Calculated properties

Task: estimate the MACE-MPA-0 (machine-learned potential) result for HfTa6P4 (P-6m2).
Answer: volume 16.1 Å³/atom

Task: estimate the HSE06 result for Ca2IrNi3P4 (P-4m2) (pressurized to 4 GPa) (remark: doubtful: the cell isn't fully relaxed).
Answer: volume 14.2 Å³/atom

Q: What does PBEsol give for BaCa4Bi2O2 (Pmm2)?
A: The volume is 25.7 Å³/atom.

Q: What does LDA give for ordered Ga0.5Al2.5P2N (Cm)?
A: The volume is 16.2 Å³/atom.

Q: What does GFN1-xTB (tight binding) give for WMo2S2Se4 (Cm) (-3.6% biaxial strain in the (001) plane)?
A: The volume is 17.8 Å³/atom.

Task: estimate the SOGGA result for ordered In0.8Ga0.2As0.2Sb0.8 (Imm2) ((001) biaxial strain, ε = +1.6%).
Answer: volume 32.1 Å³/atom

Experimentally, unstrained YNbO4 (C2/c) has a volume of 12.36 Å³/atom (diffraction).
Task: estimate the PBEsol result for tetragonal yttrium niobate (I4_1/a) ((001) biaxial strain, ε = +1%).
Answer: volume 12.3 Å³/atom

Measurements on C3H9ClSi (P21/m) at ambient pressure find a volume of 11.72 Å³/atom (157 K, diffraction).
Task: estimate the HSE06+D3 result for C3H9ClSi (P21/m) (at 8 GPa).
Answer: volume 7.8 Å³/atom

Q: What does PBEsol give for Ni2AuIn2 (P3m1)?
A: The volume is 16.6 Å³/atom.

Q: What does r2SCAN give for Cr3Fe (Cmcm) ((001) biaxial strain, ε = -2.4%)?
A: The volume is 11.0 Å³/atom.

Task: estimate the PET-MAD-S 1.6 (machine-learned potential) result for Sr2Zn4Ga3Sn (P-4m2) (at 2 GPa).
Answer: volume 20.3 Å³/atom

Task: estimate the r2SCAN result for YSc2SnC (P4/mmm).
Answer: volume 20.2 Å³/atom

Task: estimate the r2SCAN result for Sn6GeC5 (P3m1).
Answer: volume 18.4 Å³/atom

Q: What does PBEsol give for SrTl2MoWO8 (R3m)?
A: The volume is 17.2 Å³/atom.

Q: What does r2SCAN give for Ru2PtPdNi4 (Pmm2) ((010) biaxial strain, ε = -2%)?
A: The volume is 12.3 Å³/atom.

Task: estimate the LDA result for Fe5Al3 (Im-3m) ((001) biaxial strain, ε = +2%).
Answer: volume 11.0 Å³/atom

When unstrained SO2 (Aea2) is measured, the volume is 18.45 Å³/atom (143 K, diffraction).
Task: estimate the r²SCAN+D3(BJ) result for sulfur dioxide (Aea2) (ε_[010] = +2%, uniaxial).
Answer: volume 17.0 Å³/atom

Q: What does GFN1-xTB (tight binding) give for Ga2Al2P3Sb (R3m)?
A: The volume is 23.0 Å³/atom.

Q: What does PBEsol give for Ti2FePtNi4Pd4 (P1)?
A: The volume is 13.0 Å³/atom.

Q: What does PET-OMat-S+D3(BJ) (machine-learned potential) give for Ga3As2Sb (P31m)?
A: The volume is 24.8 Å³/atom.

Q: What does PBEsol give for LiCuSO4 (I-4)?
A: The volume is 12.0 Å³/atom.

Task: estimate the PBEsol result for CoPd2 (Immm) ((001) biaxial strain, ε = +2.25%).
Answer: volume 13.7 Å³/atom

Task: estimate the r2SCAN result for VWMoPd (I4mm).
Answer: volume 14.9 Å³/atom

Q: What does PET-OMat-S+D3(BJ) (machine-learned potential) give for Mg2Hg3Te5 (I-4m2)?
A: The volume is 34.2 Å³/atom.